half-Heusler ScNiSb (F-43m), (110) surface, 10.7 Å film by PBEsol+U (remark: doubtful: it includes the strain energy of another functional's geometry) → surface energy γ 1.6 J/m2
M'-YTaO4 (P2/c), (010) surface, 5.4 Å film by SevenNet-l3i5 (machine-learned potential) → surface energy γ 0.5 J/m2
VOCl (Pmmn), neutral Va_{V}, under +1.5% of biaxial strain in the (001) plane, 24-atom cell by r2SCAN+D3(BJ)-ATM → total spin moment m_s of the cell 11 Bohr magnetons, maximum spin magnetic moment on a single atom 1.307 Bohr magnetons
ordered Zr₀.₅Ti₀.₅O₂ (C2/m), F_{O} (site 1 of 4), 1 in 24 by PBE+U (remark: doubtful) → total spin moment m_s of the cell 0.009 Bohr magnetons, maximum spin magnetic moment on a single atom 0.004 Bohr magnetons
CuPt-ordered In₀.₅Al₀.₅P, Ge_{In}, 1 in 7 by AM05 → theoretical largest energy gap near the Fermi level 1.118 eV, theoretical energy gap between occupied and unoccupied states 0.000 eV; vs lab value: In0.5Al0.5P (zincblende random alloy, F-43m): smallest direct gap 2.6 eV (film, low-temperature optical absorption)
MgZnGe₂O₆ (R3), Li_{Mg}, 1 in 4 by DFT (PBE) → total spin moment m_s of the cell 0.980 Bohr magnetons, maximum spin magnetic moment on a single atom 0.050 Bohr magnetons
B3SbAs2 (Imm2) by r2SCAN meta-GGA → lattice parameter along the a axis 3.494 Å, b lattice parameter 10.48 Å, c lattice constant 4.949 Å, density 5.571 g/cm³, mean NN distance 2.099 Å, separation of the closest pair of atoms 2.072 Å
In₂AlAs₃ (100) (I4̄m2), 4.2 Å film by r2SCAN meta-GGA → mean NN distance 2.501 Å, separation of the closest pair of atoms 2.390 Å